Q: What does DFT-PBEsol give for ScTaO4 (Cmmm) (-1% biaxial strain in the (100) plane)?
A: The mean atomic volume is 11.6 Å3/atom.

Q: What does DFT-PBEsol give for Ta3Ti2V2C7 (R-3m) (-0.75% biaxial strain in the (11-20) plane)?
A: The mean atomic volume is 9.9 Å3/atom.

Task: estimate the PET-OMat-S (machine-learned potential) result for BaMnSbBi (I4/mmm).
Answer: mean atomic volume 32.0 Å3/atom

Q: What does PET-OMat-S (machine-learned potential) give for BaPbO2S (P4/mmm) (at 1.5 GPa)?
A: The mean atomic volume is 20.2 Å3/atom.

Task: estimate the EAM (force field) result for Au3Ag2Cu2Al2 (P3m1) (at 4.5 GPa).
Answer: mean atomic volume 15.4 Å3/atom

Measurements on MgAg (Pm-3m) find a volume of 16.85 Å³/atom (diffraction).
Q: What does DFT-r2SCAN give for β′-MgAg?
A: The mean atomic volume is 18.0 Å3/atom.

Q: What does DFT-PBE give for CdMgSn2O6 (R3)?
A: The mean atomic volume is 12.6 Å3/atom.

Task: estimate the LAK result for MgGeN2 (R3m) (-1% biaxial strain in the (0001) plane).
Answer: mean atomic volume 11.9 Å3/atom